Simulation summary

We ran MACE-MPA-0 (machine-learned potential) on ordered ZrSn0.5Ge0.5O4 in #121 and found that its elastic constant C44 is 40.85 GPa, its highest zone-centre vibration of the computed cell is 700.0 cm⁻¹, its Poisson's ratio (Hill average) is 0.353, its longitudinal speed of sound in a polycrystal is 6.908 km/s, its transverse speed of sound in a polycrystal is 3.289 km/s and its elastic Debye temperature is 491.2 K.

When ordered Sc0.5In0.5N in #123 is calculated with PBEsol, the lattice constant a is 3.214 Å and the lattice constant c is 4.597 Å.

When the (110) surface of B20 NiSi in P213 (9.6 Å film) is calculated with LDA, the density of states within about 0.2 eV of the Fermi level is 0.434 states/eV per atom.

When alpha-quartz GeO2 in P3121 is calculated with PBE0@PBE, the calculated widest gap near the Fermi level is 6.055 eV and the calculated gap between filled and empty levels is 6.055 eV. Experiment gives GeO2 (P3121) a band gap of 6.6 eV (hexagonal, quartz type).

We ran optB88-vdW on a neutral S vacancy in W2SSe3 in P-1 (24-atom cell) and found that its calculated widest gap near the Fermi level is 0.554 eV and its calculated gap between filled and empty levels is 0.554 eV.

When HoN in Fm-3m is calculated with AM05+U (remark: not the ground state), the calculated band gap is 0.00 eV. In the lab, HoN (Fm-3m) shows a smallest direct gap of 1.48 eV (film, optical spectroscopy).

We ran PBE on the (001) surface of baddeleyite-type TiO2 in P21/c (5.0 Å film) and found that its surface energy is 0.51 J/m². Measurements on TiO2 (rutile, P42/mnm) find a mean surface energy of 2.2 J/m² (calorimetry).

We ran PBEsol on the point defect V_Ta[0] in Ba2AlTaO6 in #123 (40-atom supercell, referenced to the pure elements) and found that its formation energy is 15.10 eV.

When the point defect P_S in ordered Cd0.5Zn0.5S0.5Se0.5 in #25 (on 1 of 8 sublattice sites) is calculated with PBEsol, the lattice constant a is 3.995 Å, the lattice constant b is 4.053 Å, the lattice constant c is 5.809 Å, the mean distance from the doped site to its 4 nearest neighbours is 2.391 Å and the change in volume per atom is -0.014 %.

When Bi substituting for Te in PbSnSeTe in R3m (1 in 7) is calculated with LDA (remark: doubtful: it includes the strain energy of another functional's geometry), the substitution energy is 0.98 eV.

We ran PBE on PtPdSi2 in #31 and found that its lattice constant a is 3.560 Å, its lattice constant b is 5.635 Å and its lattice constant c is 6.066 Å.

When a (001)-oriented surface of Sc2InN3 in #71 (film thickness 19.4 Å) is calculated with rev-vdW-DF2 (remark: doubtful: it includes the strain energy of another functional's geometry), the surface energy is 2.84 J/m².

When a (11-20)-oriented surface of Al2BAs3 in #156 (film thickness 5.7 Å) is calculated with PBE, the ionization potential is 4.53 eV.

We ran PBEsol on a (11-20)-oriented surface of ScCdInO4 in #160 (film thickness 8.5 Å) and found that its electron affinity is 3.79 eV.

When TiMo in #221 is calculated with optB88-vdW, the density of states within about 0.4 eV of the Fermi level is 1.490 states/eV per atom.

We ran PBE+D3(BJ) on Hf4Zr3TiS16 in P-3m1 and found that its formation energy is -1.64 eV per atom.

When a (11-20)-oriented surface of InAlNSb in #160 (film thickness 7.7 Å) is calculated with PET-OMAD-S (machine-learned potential), the surface energy is 0.33 J/m².

When fluorite-type SrF2 is calculated with r²SCAN+D3(BJ)-ATM, the volume is 16.1 Å³ per atom. As measured, it has a volume of 15.54 Å³/atom (diffraction).

We ran RPBE+D3 on a (11-20)-oriented surface of InGaNAs in #156 (film thickness 3.7 Å) and found that its electron affinity is 3.39 eV.

We ran PBEsol on Cu3AgI4 in #215 and found that its lattice constant a is 6.097 Å.

We ran r²SCAN+rVV10 on the (010) surface of marcasite-type FeSe2 in Pnnm (14.5 Å film) (remark: doubtful) and found that its electron affinity is 4.89 eV.

We ran PBEsol on a (100)-oriented surface of Ni3Fe in #139 (film thickness 7.0 Å) and found that its net magnetic moment is 1.20 μB per atom.

We ran SevenNet-l3i5 (machine-learned potential) on SnPb3Se2Te2 in #139 (remark: doubtful: the cell and its end members may not have kept one structure) and found that its energy of mixing from Pb2SeTe and Sn2SeTe in the P4/mmm structure is -1.713 meV/atom.

When a (11-20)-oriented surface of ferroelectric LiTaO3 in #161 (film thickness 10.3 Å) is calculated with PBE, the electron affinity is 3.22 eV.

We ran MACE-MPA-0 (machine-learned potential) on Si9C in #44 and found that its formation energy is 0.14 eV per atom.

When ordered Sn0.25Ge0.5Si0.25O2 in #2 is calculated with PBE (remark: doubtful: it includes the strain energy of another functional's geometry), the formation energy is -1.78 eV per atom.

We ran PBE+D3(BJ) on the point defect Cu_i[0] in Mg3H4Se5 in #164 (36-atom supercell, referenced to the pure elements) and found that its formation energy is 1.98 eV.

We ran r²SCAN+D4 on In4TeSeS2 in Cm (remark: doubtful: it includes the strain energy of another functional's geometry) and found that its formation energy is -0.63 eV per atom.

When ordered In0.75Ga0.25As0.5P0.5 in #38 is calculated with HSE06 (remark: doubtful: it includes the strain energy of another functional's geometry), the energy of mixing from In3GaP4 and In3GaAs4 in the Amm2 structure is 6.097 meV/atom.

When the point defect C_N[0] (next to 6 Mo) in TiMoCN in #156 (32-atom supercell, referenced to the pure elements) is calculated with PET-OMat-S (machine-learned potential), the formation energy is 0.88 eV.

We ran PBEsol on TaP4 in C2/c and found that its density of states within about 0.4 eV of the Fermi level is 0.340 states/eV per atom.

When Li2ZnGeO4 in #12 is calculated with PBEsol, the mean electron effective mass is 0.40 electron masses.